Computed values

At the HSE06@PBE level, BAlP2 (P-4m2, No. 115) ([110]–[001] shear strain: +1.5%) shows a calculated direct gap E_g,dir of 1.459 eV.
According to DFT (PBEsol), Cu5Au3Sb8 (P-3m1, No. 164) (+1% (0001) biaxial strain) has a DOS within ~0.4 eV of E_F of 0.427 states/eV per atom, an elastic strain energy of 1.706 meV atom⁻¹ and an avg. in-plane stress (+ = tension) of 1.491 GPa.
According to RPBE, Pb2RbPBr2 (P-6m2, No. 187) ((0001) biaxial strain, ε_∥ = +2%, ε_⊥ = 0) has a minimum optical phonon frequency ω_min at the Γ point (imaginary modes negative) of 21.29 1/cm.
According to DFT-LDA, Mg5ZnO6 (P-3m1) (remark: without LO-TO splitting) has a top zone-centre optical mode of 697 1/cm.
According to PET-OMAD-S (machine-learned potential), Ta3V (P2/m) has a volume of 16.6 Å3/atom.
At the HSE06@PBE level, K2S3 (Cmc21) shows a calculated E_gap of 2.30 eV.
At the DFT-LDA level, SnCdMg2O4 (Pm, No. 6) shows an electron band mass of 0.64 m₀.
According to MACE-MPA-0+D3(BJ) (machine-learned potential), LaOBiS2 (P4/nmm) has a volume of 22.3 Å3/atom.
According to rev-vdW-DF2, Al3B3N4As2 (P3m1) has a formation energy from the elements of -0.15 eV atom⁻¹.
According to rev-vdW-DF2, ordered Sn0.5Ge0.5O (P4/nmm, No. 129) has a volume of 16.1 Å3/atom.
At the DFT (PBEsol) level, RuSr2O2S2 (Imm2, No. 44) ((001) biaxial strain, ε_∥ = +2%, ε_⊥ = 0) (remark: doubtful: the average over energy may be far from the value at the Fermi level itself, and can even change the other way) shows a DOS within ~0.2 eV of E_F of 0.538 states/eV per atom.
At the PET-MAD-S 1.6 (machine-learned potential) level, ordered Sn0.25Si0.25Ge0.5 (Pmm2, No. 25) (at a pressure of 3 GPa) shows a minimum optical phonon frequency ω_min at the Γ point (imaginary modes negative) of 70.02 1/cm.
According to PET-OMat-S (machine-learned potential), ordered Hf0.5Zr0.5O2 (Pmn21, No. 31) (at a pressure of 2 GPa) has a volume of 12.8 Å3/atom.
According to SevenNet-0+D3(BJ) (machine-learned potential), MoCrS4 (P-6m2) has a compression modulus of 82 GPa.
According to LAK, TiHfSrBaO6 (P42/mmc, No. 131) (remark: doubtful: it includes the strain energy of another functional's geometry) has a relative energy E_rel (reference: F-43m ordering) of 7.237 meV atom⁻¹.
At the DFT (PBEsol) level, ordered Ge0.25Si0.75 (P2/m, No. 10) (+0.8% (001) biaxial strain) shows a minimum optical phonon frequency ω_min at the Γ point (imaginary modes negative) of 71.58 1/cm.
According to DFT-LDA, gamma-gallium selenide (R3m, No. 160) ((0001) biaxial strain, ε_∥ = +2%, ε_⊥ = 0) has an elastic strain energy of 7.131 meV atom⁻¹ and an avg. in-plane stress (+ = tension) of 2.364 GPa.
According to GFN1-xTB (tight binding), In3P2As (I-4m2) has a volume of 27.0 Å3/atom.
According to DFT (PBE), AgAlTe2 (P-3m1) (+3% biaxial strain in the (0001) plane) (remark: doubtful) has a DOS within ~0.2 eV of E_F of 0.179 states/eV per atom.
According to PBE+D3(BJ), MgSnO2 (P4mm, No. 99) (remark: without LO-TO splitting) has a top zone-centre optical mode of 592 1/cm.
According to r2SCAN meta-GGA, tetragonal strontium bismuth tantalate (-3% (001) biaxial strain) has a volume of 13.1 Å3/atom. As measured, unstrained SrBi2Ta2O9 (I4/mmm) has a volume of 13.85 Å³/atom (diffraction).
According to DFT (PBE), ordered MgS0.25Te0.75 (P-4m2, No. 115) (-0.75% (001) biaxial strain) has a lattice strain perpendicular to the (001) planes of 1.095 %.
According to DFT (PBEsol), Fe6PtCo (P4/mmm) (+3% biaxial strain in the (110) plane) has a net magnetization of 2.27 μ_B/atom.
According to PET-MAD-S 1.6 (machine-learned potential), Ca2ZnN2 (I4/mmm) has a volume of 15.9 Å3/atom. As measured, it has a volume of 16.26 Å³/atom (diffraction).